Calculated properties

formula  space group  case  measured  functional  result
cobalt gallium selenide Co2Ga2Se5  P-3m1  at p = 4.5 GPa  -  HSE06  total magnetic moment per atom 0.22 μ_B/atom
Hf2NbGe2  P4/mbm  -  -  PBEsol  E_form -0.75 eV/atom
Pb3Ni2S5  Cmmm  -  -  PBEsol+DMFT  largest long-lived d-shell local moment in the paramagnetic state 0.145 μ_B; maximum instantaneous local moment of a d shell 0.935 μ_B; quasiparticle mass renormalisation 1.262
Ba2TiSnO6  P4/mmm  +1.8% shear strain between [001] and [110]  -  HSE06  calculated band gap Eg 4.06 eV
perovskite KTaO3  -  under biaxial strain of -1% in the (110) plane  unstrained KTaO3 (Pm-3m): volume 12.69 Å³/atom (298 K, diffraction)  PBEsol  cell volume per atom 12.5 Å3/atom
cesium rubidium gold antimonide CsRb2Au3Sb2  R-3m  cell parameters taken from CsK2Au3Sb2  -  OFR2  calculated lowest direct band-gap energy E_dir 1.286 eV
intermetallic Sc2Pd3Ag  P4mm  under biaxial strain of +2% in the (001) plane  -  HLE17  density of states within about 0.2 eV of the Fermi energy 0.596 states/eV per atom
gallium vanadium oxide GaVO4  Cmcm  +1.5% uniaxial deformation along [100], cell otherwise fixed  -  DD-RSH-CAM  calculated lowest direct band-gap energy E_dir 6.494 eV
LiNbO3-type ZnSnO3  R3c  -  -  PBEsol  c33 246.7 GPa; c44 71.23 GPa; Hill-averaged Poisson ratio 0.317; vL (polycrystal) 6.462 km s⁻¹; polycrystalline shear wave velocity 3.345 km s⁻¹; θD^el 496.5 K
D022 VAl3  I4/mmm  -  -  LDA  cell volume per atom 14.1 Å3/atom
intermetallic Ni2Ag2In5Bi  P3m1  -  -  r2SCAN  a 4.545 angstrom; unit-cell parameter c 11.84 angstrom; crystal density 8.748 g/cc; average nearest-neighbor distance 2.767 angstrom; shortest In–neighbor distance in the first coordination shell 2.637 angstrom; maximum first-shell In–neighbour separation r_max 3.485 angstrom
tetragonal MnN  -  -  MnN (theta-MnN, tetragonally distorted NaCl type, I4/mmm): ordered moment 3.3 μB (for Mn, 300 K, neutron powder diffraction)  WC  density of states within about 0.4 eV of the Fermi energy 0.451 states/eV per atom; largest on-site spin moment 3.104 μ_B